| crystal | symmetry | case | expt. | functional | remark | result |
|---|---|---|---|---|---|---|
| orthorhombic PdRhIrS4 | #74 | - | - | DFT-r2SCAN | - | field gradient Vzz (Ir) -11.2 ×10²¹ V/m²; field gradient's asymmetry (Ir) 0.20; quadrupole coupling size (Ir) 221 MHz; highest NQR line (Ir) 111 MHz |
| monoclinic magnesium iodate | #4 | - | - | DFT-r2SCAN | - | rms displacement at 298 K (O, a) 0.109 Å; rms displacement at 298 K (O, b) 0.129 Å; rms displacement at 298 K (O, c) 0.112 Å |
| RbYbF3 | Pm-3m | - | - | DFT-HSE06 | - | calculated least direct gap 1.08 eV |
| tetragonal La2Rh2Au | #127 | - | - | DFT-r2SCAN | - | field gradient's asymmetry (La) 0.73 |
| tetragonal Fr2SrV4O12 | #123 | at 300 K | - | r²SCAN+U | - | lattice thermal conductivity within one 100 nm grain (a) 1.2 W/(m K); lattice thermal conductivity within one 100 nm grain (b) 1.2 W/(m K); lattice thermal conductivity within one 100 nm grain (c) 1.3 W/(m K) |
| orthorhombic SrCaAl | #63 | - | - | DFT-r2SCAN | - | quadrupole coupling size (Ca) 1.54 MHz; highest NQR line (Ca) 0.326 MHz; field gradient Vzz (Al) -1.12 ×10²¹ V/m²; field gradient's asymmetry (Al) 0.23; quadrupole coupling size (Al) 3.98 MHz; highest NQR line (Al) 1.18 MHz |
| hexagonal Y6IrGe2 | #189 | 193Ir Mössbauer spectrum | - | DFT-r2SCAN | - | quadrupole splitting (Ir) 2.18 mm/s; field gradient Vzz (Ir) 14.2 ×10²¹ V/m²; field gradient's asymmetry (Ir) 0.00 |
| CuAu-ordered copper indium diselenide | - | - | CuInSe2 (chalcopyrite, I-42d): band gap = 1.04 eV (single crystal, 300 K, spectroscopic ellipsometry) | GW (G₀W₀@HSE06) | - | calculated least direct gap 0.94 eV |
| tetragonal Ni15PtZn4 | #123 | - | - | DFT-r2SCAN | - | field gradient Vzz (Pt) 1.95 ×10²¹ V/m²; field gradient's asymmetry (Pt) 0.00 |
| Ba5AuAs | P21/m | - | - | r²SCAN+rVV10 | - | states at Fermi level with spin-orbit coupling 0.57 per eV per atom |
| triclinic MgMoO4·H2O | #2 | H self-interstitial (H_i) | - | r²SCAN with HSE06 band edges | - | transition level above valence band (0/-1) 4.42 eV; transition level below conduction band (0/-1) 1.28 eV |
| Ge(111) [Fd-3m] deposited on Si(111) [Fd-3m] | - | - | - | r²SCAN+rVV10 | - | work of separation 3.20 J/m²; interface dipole 0.33 eV |
| RhGeO4 | Cmmm | - | - | DFT-HSE06 | - | calculated band gap 0.76 eV |
| orthorhombic V4Ru3Ir | #47 | - | - | DFT-r2SCAN | - | field gradient Vzz (Ir) 4.78 ×10²¹ V/m²; field gradient's asymmetry (Ir) 0.18; quadrupole coupling size (Ir) 94.3 MHz; highest NQR line (Ir) 47.4 MHz |
| monoclinic Sc3PtSi3 | #12 | - | - | DFT-r2SCAN | - | field gradient Vzz (Pt) 21.6 ×10²¹ V/m²; field gradient's asymmetry (Pt) 0.04 |
| tetragonal Ba2ZnN2 | #139 | missing N atom (VN), in the growth that favours it most | - | r²SCAN with HSE06 band edges | further charges may be stable | formation energy with Fermi level at valence band top (charge 0) 0.23 eV |